Computed values

When Ni5Pr (P6/mmm) is measured, the formation enthalpy is -161 kJ/mol (298 K, uses interpolated dissolution enthalpy for Pr, aluminium solution calorimetry). At the vdW-DF2 level, Ni5Pr (P6/mmm) shows a ΔE_f of -0.34 eV/atom. Measurements on NbB2 (P6/mmm) find a = 3.089, c = 3.303 Å (AlB2 type (C32), ideal composition, X-ray diffraction). At the DFT-PBE level, AlB2-type niobium diboride (P6/mmm) shows a lattice parameter a of 3.109 Å and a length of lattice vector c of 3.326 Å. Experiment gives FeLa4Sb2Se10 (Pbcm) a volume of 25.19 Å³/atom (293 K, diffraction). At the PBE+U level, FeLa4Sb2Se10 (Pbcm) shows an average volume per atom of 25.9 Å3/atom. Experiment gives CoS2 (Pa-3) a = 5.535 Å. According to BEEF-vdW, pyrite cobalt disulfide has a lattice parameter a of 5.561 Å.